{"formula": "wurtzite CuCl", "sg": "P63mc", "case": "+1% biaxial strain in the (0001) plane", "observed": "unstrained CuCl (P63mc): volume = 21.25 Å³/atom (diffraction)", "xc": "GFN1-xTB (tight binding)", "cell volume per atom [Å³ per atom]": 21.1}
{"formula": "wurtzite InN", "sg": "P63mc", "observed": "volume = 15.39 Å³/atom (diffraction)", "xc": "DFT-PBE", "cell volume per atom [Å³ per atom]": 16.0}
{"formula": "ordered In0.5Al0.5N", "sg": "R-3m", "xc": "PET-MAD-S 1.6+D3(BJ) (machine-learned potential)", "cell volume per atom [Å³ per atom]": 10.3}
{"formula": "W2ZrTiN4", "sg": "Cmmm", "case": "under 2 GPa", "xc": "SevenNet-l3i5 (machine-learned potential)", "remark": "doubtful: it relaxed to a cell whose proportions differ from the given one's by over 8%", "cell volume per atom [Å³ per atom]": 10.5}